crystal & symmetry & case & measured & functional & remark & result \\
\hline
BaPb$_{2}$F$_{6}$ & Immm & - & - & PBEsol & - & static dielectric constant κ 25 \\
Nb$_{2}$TaMo$_{4}$ & R3m & - & - & HSEsol & - & mean density of states in a window of roughly ±0.2 eV centred on E$_{F}$ 0.449 states/eV per atom \\
IrPt$_{2}$Al$_{3}$ & Cmmm & - & - & PET-OMat-S (machine-learned potential) & - & cell volume per atom 14 Å^3/atom \\
Ba2As & Fm-3m & - & Ba2As (I4/mmm): volume 38.07 Å³/atom (diffraction) & TM & - & cell volume per atom 39 Å^3/atom \\
Al$_{5}$P$_{2}$AsN$_{2}$ & I$\bar{4}$m2 & - & - & PBEsol & - & static dielectric constant κ 13 \\
zinc blende BeS & F$\bar{4}$3m & -1% (111) biaxial strain & - & WC & - & cell volume per atom 14 Å^3/atom \\
ordered Sr$_{0.5}$Ca$_{0.5}$Cd & Amm2 & at the lattice parameters of SrCaAg$_{2}$ & - & r²SCAN & - & mean density of states in a window of roughly ±0.2 eV centred on E$_{F}$ 0.804 states/eV per atom; average v$_{F}$ 4.453 10⁵ m/s; Drude plasma energy ħω_p averaged over directions 4.442 eV; orientation-averaged ρλ product 14.03 10⁻¹⁶ Ω m² \\
FeCo$_{2}$Sb & I4/mmm & - & - & PBEsol & - & cell volume per atom 13 Å^3/atom \\
CuAlSTe & I2$_{1}$2$_{1}$2$_{1}$ & - & - & r²SCAN & - & heat of formation -0.6 eV/atom \\
Ba2IrO4 & I4/mmm & +3.6% shear strain between [100] and [001] & - & optB88-vdW & - & mean density of states in a window of roughly ±0.2 eV centred on E$_{F}$ 0.565 states/eV per atom; strain energy 3.024 meV atom⁻¹; shear stress τ 1.639 GPa \\
Cd$_{3}$Sn$_{3}$S$_{4}$Se$_{2}$ & P3m1 & at the lattice parameters of Pb$_{3}$Sn$_{3}$S$_{4}$Se$_{2}$ & - & HSE06 & - & theoretical E$_{g}$ (direct) 0.868 eV \\
CaIn$_{2}$SnO$_{6}$ & R3 & +0.75% (10$\bar{1}$0) biaxial strain & - & r²SCAN & - & cell volume per atom 13 Å^3/atom \\
Ni$_{3}$In & Pm$\bar{3}$m & - & - & PET-OMat-S (machine-learned potential) & without LO-TO splitting & highest optical phonon frequency at Γ 246 cm^-1 \\
InP & - & -1% (110) biaxial strain & - & Vashishta (force field) & - & strain energy 1.949 meV atom⁻¹; average in-plane stress (tensile positive) -1.239 GPa \\
KSc2BiO6 & R3 & at 8 GPa & - & PBEsol & - & cell volume per atom 13 Å^3/atom \\
Pb$_{5}$Si$_{2}$C & P3m1 & - & - & HSE06 & - & cell volume per atom 28 Å^3/atom \\